CaTe in P6$_3$/mmc | HSE | theoretical least direct gap: 3.18 eV | theoretical band gap with spin-orbit coupling: 2.68 eV; vs observed: CaTe (Fm-3m): optical gap 4.1 eV
ZnCuSeCl in Pmmn | HSE06+D3 | theoretical least direct gap: 1.26 eV | theoretical band gap with spin-orbit coupling: 1.25 eV | density: 4.99 g/cm³ | energy above competing phases: 84 meV/atom
AgAl3P2Te2 in P-4m2 | r2SCAN+rVV10 | theoretical least direct gap: 1.05 eV
NaTeO$_3$ in R3 | HSE | theoretical least direct gap: 2.46 eV | theoretical band gap with spin-orbit coupling: 1.50 eV
BeMgTe$_2$ in I$\bar{4}$2d | HSE | theoretical least direct gap: 2.85 eV | theoretical band gap with spin-orbit coupling: 2.57 eV
MgInO$_5$P in Pnma | HSE | theoretical least direct gap: 5.18 eV | theoretical band gap with spin-orbit coupling: 5.09 eV
BeCd$_5$K$_{12}$Te$_{11}$ in P1 | r2SCAN+rVV10 | theoretical least direct gap: 1.95 eV
NaBaBe3As3 in P4/nmm | HSE | theoretical least direct gap: 0.68 eV
Mg$_{24}$Cs$_2$Te$_{25}$ in I$\bar{4}$m2 | HSE | theoretical least direct gap: 2.43 eV
Be6SiCl4F12 in I-43m | HSE | theoretical least direct gap: 7.98 eV
trigonal GeSb$_4$Te$_7$ | HSE | theoretical least direct gap: 0.59 eV | theoretical band gap with spin-orbit coupling: 0.15 eV; vs observed: GeSb4Te7 (amorphous): optical gap 0.5 eV (film, optical transmission)
MgCu$_2$GeSe$_4$ in I$\bar{4}$2m | HSE | theoretical least direct gap: 1.22 eV
VO in Pmmn | r2SCAN+U | theoretical least direct gap: 2.69 eV
BaN$_6$ in Fddd | HSE | theoretical least direct gap: 5.03 eV | theoretical band gap with spin-orbit coupling: 4.95 eV | density: 2.99 g/cm³ | energy above competing phases: 98 meV/atom; vs observed: BaN6 (P21/m): density 3.22 g/cm³
Al$_8$Ag$_6$S$_{15}$ in F23 | HSE | theoretical least direct gap: 2.51 eV
VBiO$_4$ in I4$_1$/acd | HSE | theoretical least direct gap: 4.11 eV
La$_2$Se$_3$ in Pnma | HSE | theoretical least direct gap: 1.13 eV | theoretical band gap with spin-orbit coupling: 1.05 eV; vs observed: La2Se3 (I-43d): band gap 2.3 eV
Mg5Zn3O8 in P4/mmm | HSE | theoretical least direct gap: 3.99 eV
WCoGdNaO$_6$ in P2$_1$ | HSE | theoretical least direct gap: 3.81 eV | density: 7.39 g/cm³ | energy above competing phases: 9 meV/atom
SnMgSe$_3$ in R$\bar{3}$ | r2SCAN+rVV10 | theoretical least direct gap: 0.84 eV
MgIn2O4 in Imma | HSE | theoretical least direct gap: 2.97 eV | theoretical band gap with spin-orbit coupling: 2.97 eV
WNbY$_5$O$_{12}$ in C2 | r²SCAN | theoretical least direct gap: 1.58 eV
Bi2S3 in P-3c1 | r2SCAN+rVV10 | theoretical least direct gap: 1.20 eV; vs observed: Bi2S3 (Pnma): smallest direct gap 1.7 eV (electrodeposited film)
YCuZr2O6 in R-3m | HSE | theoretical least direct gap: 4.29 eV | theoretical band gap with spin-orbit coupling: 4.19 eV